| Compound | Symmetry | Case | measured | Theory | Remark | Result |
|---|---|---|---|---|---|---|
| CoTi | Pm-3m | - | C12 = 129 GPa (rectangular parallelepiped resonance), C44 = 68 GPa (rectangular parallelepiped resonance) | GGA-PBEsol | - | electronic DOS in a window of about ±0.2 eV centered on the Fermi energy 1.009 states/eV per atom; Fermi velocity averaged over the Fermi surface 3.273 10⁵ m/s; spin polarization ratio near the Fermi energy 22.28 %; elastic stiffness constant C12 145.6 GPa; elastic stiffness constant C44 66.92 GPa; largest single-site spin moment (m_max) 0.821 μB |
| HfN4Nb2Zr | P2/m | - | - | GGA-PBE | - | electronic DOS in a window of about ±0.2 eV centered on the Fermi energy 0.344 states/eV per atom |
| Ge2P2Te | - | sheet | - | PW91 | doubtful | electronic DOS in a window of about ±0.2 eV centered on the Fermi energy 0.368 states/eV per atom |
| CMoN2Ti2 | P3m1 | - | - | GGA-PBE | - | electronic DOS in a window of about ±0.2 eV centered on the Fermi energy 0.455 states/eV per atom |
| Fe2AgCo | Cmmm | on the lattice of Fe2RhCo | - | GGA-PBE | - | electronic DOS in a window of about ±0.2 eV centered on the Fermi energy 0.702 states/eV per atom; spin polarization ratio near the Fermi energy -56.03 %; largest single-site spin moment (m_max) 2.680 μB |
| NaCl-type InTe | - | pressure: 1 GPa | - | PBE+D3 | - | electronic DOS in a window of about ±0.2 eV centered on the Fermi energy 0.471 states/eV per atom |
| TaMo | Pm-3m | +1% biaxial strain in the (111) plane | - | vdW-DF-cx | - | electronic DOS in a window of about ±0.2 eV centered on the Fermi energy 0.592 states/eV per atom; Fermi velocity averaged over the Fermi surface 7.971 10⁵ m/s; elastic strain energy 3.476 meV/atom; average in-plane stress (σ_xx + σ_yy)/2 (tensile > 0) 3.171 GPa |
| BaBiIn | I41md | - | - | WC | - | electronic DOS in a window of about ±0.2 eV centered on the Fermi energy 0.518 states/eV per atom |